compound, space group, case, method, work function φ [eV], expt.
tungsten telluride (W2Te3), C2/m, (001) surface plane, rev-vdW-DF2, 4.2, -
Ta-Co-Au compound Ta4Co3Au2, I4/mmm, (109) surface plane, r²SCAN, 4.8, -
Ta2MoS6, P63/mcm, (0001) surface, r²SCAN, 6.1, -
Fe-Pd compound FePd3, P4/mmm, (101) surface plane, r²SCAN, 4.5, -
Y-Ga-Sn compound Y2GaSn, P2_1/m, (20-1) surface plane, r²SCAN, 3.4, -
Hf-Zr compound HfZr2, P6/mmm, (10-11) surface plane, r²SCAN, 3.9, -
BaCoGa6, P4/mmm, "(101) surface, no spin", GGA-PBEsol, 3.0, -
MoRu5Al7, P4/nmm, (001) surface, r²SCAN, 3.3, -
potassium scandium telluride (K3Sc4Te8), R-3m, (0001) surface plane, r2SCAN+rVV10, 2.0, -
BiTeSe4, P2/m, (10-2) surface, optB86b-vdW, 5.2, -
Zr2CN(10-10), P6_3/mmc, -, r²SCAN, 3.6, -
K2Ba9Sn3O4, Cmmm, (010) surface, r2SCAN+rVV10, 1.9, -
Hf-In-Sn compound Hf2In4Sn, P4/mbm, (310) surface plane, GGA-PBEsol, 4.1, -
titanium monoxide (TiO), Pm-3m, (310) surface plane, r²SCAN, 3.1, TiO (phase not stated): work function = 4.7 eV (photoemission spectroscopy)
La7Ba2As3Se6(001), I4/mmm, -, r²SCAN, 1.4, -
L21 SnTiFe2(111), -, -, r2SCAN+rVV10, 4.5, -
Ta4N5, I4/m, (130) surface, r²SCAN, 3.1, -
MnP-type palladium monosilicide(013), -, -, r²SCAN, 4.7, -
Ti4C3Sb2(0001), P-3m1, -, r²SCAN, 4.6, -
hcp Co, P63/mmc, (10-10) surface, r²SCAN, 4.7, Co (P63/mmc): work function = 5 eV (UPS)
titanium vanadium oxide (Ti2VO6), C2/m, (013) surface plane, r2SCAN+rVV10, 5.2, -
La-Os compound La2Os, Pnma, (011) surface plane, r²SCAN, 2.4, -
Co-Ga-Sn compound Co9Ga8Sn2, P4/mmm, (001) surface plane, r²SCAN, 4.8, -
La-Pd compound LaPd5, P6/mmm, (10-13) surface plane, r²SCAN, 4.2, -
Ba-Pd-Ag-Cd compound Ba2Pd3Ag8Cd6, R-3m, (01-12) surface plane, r²SCAN, 3.7, -
Lu-Cu-Al compound Lu2CuAl, P4/mmm, (212) surface plane, GGA-PBEsol, 3.4, -
niobium selenide (Nb2Se), P4/nmm, (001) surface plane, r²SCAN, 4.0, -
silver bismuth sulfide (AgBiS2), R-3m, (0001) surface plane, r2SCAN+rVV10, 6.4, -
BaIrSb2, Cmcm, (001) surface, r2SCAN+rVV10, 3.7, -
Zr3SrC2N2(0001), R-3m, -, r²SCAN, 2.7, -
Ca-Rh-Zn compound CaRh3Zn2, P6/mmm, (30-31) surface plane, GGA-PBEsol, 4.1, -
Zr12PtC8Bi8, R-3m, (0001) surface, r²SCAN, 4.2, -